GGA-PBEsol gives CaAl2HfO6 (space group I-42m) a conduction-band effective mass of 1.03 m0. r²SCAN predicts that Ge2Bi2SeTe4 (space group Cm) (+2% biaxial strain in the (001) plane) (remark: doubtful: the k-points may have missed a band edge, or a crossing of bands) has a conduction-band effective mass of 0.10 m0. DFT-LDA predicts that novgorodovaite (CaCH2O3Cl) (+2% biaxial strain in the (001) plane, other dimensions held) (remark: doubtful) has a conduction-band effective mass of 2.61 m0. GGA-PBE predicts that K4AgAuBi2 (space group C2/m) (-1% biaxial strain in the (100) plane) has a conduction-band effective mass of 0.21 m0. r²SCAN predicts that SiGe3O8 (space group C2) (+2% uniaxial strain along [010], other dimensions held) has a conduction-band effective mass of 0.50 m0. GGA-PBE gives a two-dimensional (2D) nanosheet of CdI2 a conduction-band effective mass of 0.50 m0. WC predicts that AlInO3 (space group R3m) (-3% biaxial strain in the (11-20) plane) has a conduction-band effective mass of 0.27 m0. GGA-PBEsol gives PbSrHf2O6 (space group Pmm2) (remark: doubtful) a conduction-band effective mass of 1.09 m0. PBE+D3(BJ) gives Cu7TlO4 (space group C2/m) a conduction-band effective mass of 0.16 m0. PBE+D3(BJ) gives SnCl4 (space group P2/c) a conduction-band effective mass of 0.76 m0. r²SCAN gives AlInGa4P4As2 (space group Cm) (+2% biaxial strain in the (100) plane, other dimensions held) a conduction-band effective mass of 0.10 m0. DFT-LDA predicts that Ti2ZrGeO8 (space group P2) (+3% uniaxial strain along [010], other dimensions held) has a conduction-band effective mass of 0.93 m0. PBE+D4+U gives B3 ZnO (+1.8% shear strain between [001] and [110]) a conduction-band effective mass of 0.19 m0. In the lab, unstrained ZnO (P63mc) shows an electron mass of 0.3 m_e. GGA-PBEsol gives BaPbZr2O6 (space group Pmm2) (+1% uniaxial strain along [001]) a conduction-band effective mass of 0.61 m0. DFT-LDA predicts that AlScGaInO6 (space group R3) (+0.5% uniaxial strain along [0001]) has a conduction-band effective mass of 0.35 m0. DFT-LDA predicts that Ba3ZrTi2O9 (space group Amm2) (+2% biaxial strain in the (001) plane, other dimensions held) has a conduction-band effective mass of 1.93 m0. GGA-PBE gives orthorhombic ZnGeN2 (space group Pna2_1) (-1% biaxial strain in the (001) plane) a conduction-band effective mass of 0.18 m0. RPBE gives LiNbO3-type MgSiO3 (-1.2% biaxial strain in the (0001) plane) a conduction-band effective mass of 0.45 m0. r²SCAN predicts that Ti2AgNaRb2O6 (space group C2) (+2.25% shear strain between [001] and [010]) (remark: doubtful: the differences between the cells may be largely numerical noise or rounding) has a conduction-band effective mass of 1.04 m0. GGA-PBE gives Al6AsP2Sb3 (space group Cm) (-0.8% uniaxial strain along [001]) a conduction-band effective mass of 0.13 m0. DFT-LDA predicts that Ge2Si (space group Pmn2_1) has a conduction-band effective mass of 0.26 m0. GGA-PBEsol predicts that ZnMg3Se4 (space group P-43m) (on the lattice of ZnCd3Se4) has a conduction-band effective mass of 0.16 m0. rev-vdW-DF2 gives Al2B2N3As (space group Pmm2) a conduction-band effective mass of 0.41 m0. GGA-PBEsol predicts that Al2GaInO6 (space group R3) has a conduction-band effective mass of 0.29 m0. r²SCAN gives half-Heusler PdScSb a conduction-band effective mass of 0.82 m0. GGA-PBE gives In3V3N8 (space group Pm) (+2.4% biaxial strain in the (001) plane) (remark: doubtful) a conduction-band effective mass of 1.25 m0. GGA-PBE gives Pb3Sn2Se2Te3 (space group I4mm) (+1.5% uniaxial strain along [110]) (remark: doubtful: the gap is so narrow that the bands may be inverted) a conduction-band effective mass of 0.48 m0. MS2 predicts that TiSiN2O (space group Cc) (at 8 GPa) (remark: doubtful) has a conduction-band effective mass of 2.33 m0. PBE+D3(BJ) gives ZnSnO2 (space group P2_1/m) a conduction-band effective mass of 0.39 m0. GGA-PBE predicts that TiZrPb2O6 (space group P4/mmm) (remark: doubtful) has a conduction-band effective mass of 0.75 m0. r²SCAN gives β-Y2Si2O7 (space group C2/m) a conduction-band effective mass of 0.55 m0. GGA-PBEsol gives a two-dimensional (2D) nanosheet of GaIn2Se3 (-0.5% uniaxial strain along a shortest lattice vector) a conduction-band effective mass of 0.17 m0.